Computed values

compound; symmetry; case; functional; result; measured
As1 Nb1 O10 Ta2; Pm; P = 10 GPa; PBE; calculated VBM–CBM gap 0.31 eV; -
Co4 Pd1 Pt2 Ru1; P2/m; -; MACE-MPA-0 (machine-learned potential); V/N 13.4 Å3/atom; -
Bi1 Cu1 Ti1; P6₃/mmc; -; PBEsol; magnetization M 0.28 μ_B/atom; -
Au6 Cd1 Li1; P4/mmm; -; PBEsol; N(E) within ~0.2 eV of E_F 0.311 states/eV per atom; -
wurtzite ZnS; P63mc; -; PBE+D3; V/N 19.5 Å3/atom; volume 19.81 Å³/atom (diffraction)
RuSi2; Fm-3m; -; LDA; V/N 14.7 Å3/atom; -
O4 Si1 Zr1; P-4m2; -; MACE-MPA-0 (machine-learned potential); V/N 10.6 Å3/atom; O4 Si1 Zr1 (I41/amd): volume 10.90 Å³/atom (diffraction)
magnesium germanium nitride (MgGeN₂); P3m1; -; LDA; calculated VBM–CBM gap 0.33 eV; MgGeN2 (Pna21): band gap 4.28 eV (film, optical transmittance)